Relaxed structures from a DFT study of Si on Dy's site in Dy2O3 (Ia-3)

They can include metastable forms and reference structures, such as a clean host or a free molecule. Learned potentials proposed many of the starting structures, and made any amorphous part.

A periodic cell (Dy31O48Si, charge -1), relaxed in r2SCAN with forces of up to 0.29 eV/Å left:
80
Lattice="0 0 -10.5989 0 10.5989 0 10.5989 0 0" pbc="T T T"
Dy 2.649 2.957 -10.575
Dy 5.279 5.293 -10.578
Dy 7.932 7.598 -10.583
Dy 2.726 8.291 -10.576
Dy 5.344 10.554 -10.562
O 4.187 1.614 -9.992
O 6.793 3.924 -9.568
O 1.487 6.73 -9.526
O 9.156 9.216 -9.545
O 4.357 8.986 -9.334
O 9.564 1.503 -9.238
O 0.988 3.867 -9.218
O 6.357 6.772 -9.213
O 6.749 1.014 -9.087
O 3.892 4.278 -9.088
O 9.23 6.335 -9.083
O 1.389 9.65 -8.88
Si 2.04 0.461 -8.287
Dy 5.269 2.585 -8.339
Dy 10.569 7.898 -8.239
Dy 2.291 5.295 -7.942
Dy 7.564 5.305 -7.947
Dy 8.325 10.588 -7.936
Dy 10.547 2.716 -7.631
Dy 5.234 8.01 -7.588
O 1.344 0.83 -6.832
O 9.223 4.271 -6.802
O 3.896 6.313 -6.788
O 6.704 9.561 -6.809
O 6.367 3.82 -6.687
O 4.311 1.631 -6.611
O 1.021 6.765 -6.645
O 9.553 9.075 -6.637
O 1.47 3.861 -6.355
O 9.144 1.378 -6.339
O 6.769 6.67 -6.327
O 3.937 9.091 -6.134
Dy 5.258 0.017 -5.383
Dy 2.704 2.293 -5.308
Dy 7.921 2.987 -5.306
Dy 5.279 5.274 -5.323
Dy 10.596 5.285 -5.273
Dy 2.67 7.6 -5.277
Dy 7.909 8.271 -5.294
Dy 10.553 10.549 -5.217
O 6.804 1.38 -4.268
O 3.776 3.906 -4.259
O 9.098 6.657 -4.24
O 1.471 9.206 -4.21
O 1.039 1.481 -3.958
O 9.536 3.793 -3.929
O 4.258 6.749 -3.905
O 6.352 9.106 -3.93
O 3.924 1.045 -3.789
O 6.657 4.247 -3.804
O 1.349 6.318 -3.77
O 9.223 9.521 -3.775
Dy 5.299 2.631 -2.964
Dy 0.002 7.926 -2.959
Dy 7.588 -0.001 -2.676
Dy 3.001 5.287 -2.636
Dy 8.269 5.286 -2.643
Dy 2.332 10.586 -2.645
Dy 0.008 2.659 -2.326
Dy 5.311 7.946 -2.326
O 9.246 1.038 -1.514
O 1.361 4.255 -1.5
O 6.664 6.33 -1.484
O 3.941 9.532 -1.524
O 6.42 1.488 -1.414
O 4.249 3.846 -1.396
O 9.529 6.793 -1.363
O 1.046 9.098 -1.309
O 1.479 1.366 -1.084
O 6.857 9.195 -1.089
O 9.113 3.927 -1.047
O 3.787 6.681 -1.032
Dy 10.555 0.033 -0.069
Dy 7.928 2.313 -0.007
Dy 0.005 5.319 -0.011
